In experiments on bulk PbBr2 (Pnma), the band gap is 4.1 eV (8 K, two-photon excitation spectroscopy). HSE06@PBE predicts that a sheet of PbBr2 [R-3m] (3 layers) has a calculated smallest direct gap of 3.491 eV.

r²SCAN gives a two-dimensional structure of ferrous iodide [P-3m1, No. 164] (2 layers thick) a density of states within about 0.2 eV of the Fermi level of 0.978 states/eV per atom, a spin polarisation near the Fermi level of -100 % and a largest spin moment on one atom of 3.569 μB.

r2SCAN+D4 predicts that the (10-10) surface of wurtzite HgTe [P63mc] (4.0 Å film) (remark: doubtful: it includes the strain energy of another functional's geometry) has a surface energy of 0.2 J/m2.

r²SCAN gives a neutral Si-on-Pd antisite defect in cobalt platinum palladium silicide Co₂PtPdSi₄ [Pm, No. 6] (32-atom host supercell) a density of states within about 0.4 eV of the Fermi level of 0.270 states/eV per atom.